First-principles data

Crystal & Space group & System & lab value & Method & Remark & Result \\
\hline
cubic ordered Na₀.₂₅Li₀.₇₅Cl & Pm3̄m, #221 & - & - & PBE+D4 & - & volume 18 Å³ per atom \\
tetragonal NaAlSi & P4/nmm, #129 & ε_biax = +1% in the (001) plane & unstrained NaAlSi (anti-PbFCl type, tetragonal, P4/nmm): resistivity = 900 μΩ cm (single crystal, in the basal plane, 300 K, four-terminal resistivity) & PBEsol & doubtful & room-temperature resistivity 92 μΩ-cm \\
C15 ZrMo2 & Fd-3m & +2.4% biaxial strain in the (001) plane & - & r2SCAN & - & density of electronic states g(E) within roughly 0.2 eV on either side of the Fermi level 0.534 states/eV per atom; intraband plasma frequency ωp (isotropic average) 4.990 eV; ωp (basal plane) 5.034 eV; unscreened plasma frequency along c 4.900 eV; product of resistivity and electron mean free path, averaged over directions 12.23 10⁻¹⁶ Ω m²; product of resistivity and electron mean free path in the ab plane 12.09 10⁻¹⁶ Ω m² \\
perovskite BaSnO₃ & - & pressurized to 10 GPa & BaSnO3 (cubic perovskite, Pm-3m): electron mass = 0.36 m_e (film, 7.6e+20 carriers per cm³, degenerate n-type, raised by nonparabolicity) & PBE & - & electron effective mass m* 0.18 m₀ \\
tetragonal ordered CdS₀.₅Se₀.₅ & P4̄m2, #115 & +1% axial strain in the [001] direction & - & WC & - & electron effective mass m* 0.07 m₀ \\
tetragonal VTaO₄ & I4̄m2, #119 & - & - & MACE-MPA-0 (machine-learned potential) & without LO-TO splitting & highest Γ-point phonon frequency 546 cm⁻¹ \\
2H-SiC & P6₃mc, #186 & -2.4% axial strain in the [0001] direction & unstrained SiC (P63mc): volume = 10.34 Å³/atom (diffraction) & GFN1-xTB (tight binding) & - & volume 11 Å³ per atom \\
ZnO & F-43m & -1.2% uniaxial strain along [110] & unstrained ZnO (P63mc): volume = 11.90 Å³/atom (293 K, diffraction) & rigid-ion Morse (force field) & - & volume 12 Å³ per atom \\
cubic ordered HgSe₀.₇₅S₀.₂₅ & P4̄3m, #215 & - & - & WC & - & E_mix (ref. HgS and HgSe, both F4̄3m) 3.970 meV atom⁻¹ \\
rocksalt CaS & Fm3̄m, #225 & - & - & PBEsol & - & G_Hill 41.87 GPa; aggregate Young's modulus Y (VRH) 102.4 GPa; stiffness matrix element C11 138.8 GPa; stiffness matrix element C12 22.99 GPa; stiffness matrix element C44 33.62 GPa; polycrystalline Poisson's ratio ν (Hill average) 0.223 \\
dolomite (CaMgC₂O₆) & - & ε_biax = -1% in the (0001) plane & unstrained CaMgC2O6 (R-3): highest zone-centre phonon = 1441 cm⁻¹ (295 K, Raman) & PBEsol & without LO-TO splitting & highest Γ-point phonon frequency 1449 cm⁻¹ \\
InAl2P2As & I-4m2 & - & - & PBEsol & - & lattice parameter along the a axis 4.010 Å; c lattice constant 17.02 Å; density ρ 3.709 g/cm^3; average nearest-neighbor distance ⟨dNN⟩ 2.422 Å; shortest bond length from P to its first coordination sphere 2.387 Å; d_max from P to its first coordination shell 2.529 Å \\
Li3In2 & R-3m & - & - & PBEsol & - & room-temperature resistivity 11 μΩ-cm \\
cubic ordered Zr₀.₂₅Hf₀.₇₅N & Pm3̄m, #221 & - & - & PBEsol & - & enthalpy of formation -1.9 eV/atom \\
tetragonal Cs₂SnBr₄Cl₂ & I4/mmm, #139 & - & - & PET-OMat-S (machine-learned potential) & - & transverse elastic wave velocity in the polycrystal 1.027 km s⁻¹; θD from the mean sound velocity 101.2 K \\
CaC₂-I & I4/mmm, #139 & - & a = 3.88, c = 6.38 Å (C11), density = 2.22 g/cm³ (tetragonal, 298 K) & r2SCAN & - & lattice parameter along the a axis 3.872 Å; c lattice constant 6.406 Å; density ρ 2.216 g/cm^3; average nearest-neighbor distance ⟨dNN⟩ 1.695 Å \\
B2 ScRu & Pm-3m & - & volume = 16.43 Å³/atom (diffraction) & r2SCAN & - & volume 16 Å³ per atom \\
tetragonal NbTa₂VC₄ & P4/mmm, #123 & - & - & MACE-MPA-0 (machine-learned potential) & without LO-TO splitting & highest Γ-point phonon frequency 585 cm⁻¹ \\
TiRu & Pm-3m & on the lattice of VRu & - & r2SCAN & - & room-temperature resistivity 4 μΩ-cm \\
Li3Sb & Fm-3m & +1.8% shear strain between [001] and [110] & - & PBEsol & doubtful: differences from other cells or methods may come from unequal k-meshes, smearings or other settings & electron effective mass m* 0.36 m₀ \\
cubic ReO₃ & - & ε_biax = -2% in the (111) plane & - & r2SCAN & doubtful & density of electronic states g(E) within roughly 0.2 eV on either side of the Fermi level 0.208 states/eV per atom \\
rhombohedral AlH₃ & R3̄c, #167 & - & optical gap = 3.72 eV (powder, UV-vis diffuse reflectance absorption edge) & HSE06@PBE & - & computed Eg^dir 3.814 eV \\
rocksalt RbBr & - & - & shear modulus = 6.46 GPa (NaCl structure, polycrystal, 298 K, Voigt-Reuss-Hill average of single-crystal constants, from single-crystal elastic constants), Young's modulus = 17 GPa (polycrystal, 298 K), C11 = 31.52 GPa (cubic, single crystal, 300 K), C12 = 4.8 GPa (NaCl type, single crystal, 298 K), C44 = 3.85 GPa (rock salt, single crystal) & rSCAN & - & G_Hill 7.17 GPa; aggregate Young's modulus Y (VRH) 18.34 GPa; stiffness matrix element C11 34.25 GPa; stiffness matrix element C12 3.62 GPa; stiffness matrix element C44 4.07 GPa \\
BaRh2 & Fd-3m & - & - & PBEsol & doubtful & density ρ 9.750 g/cm^3 \\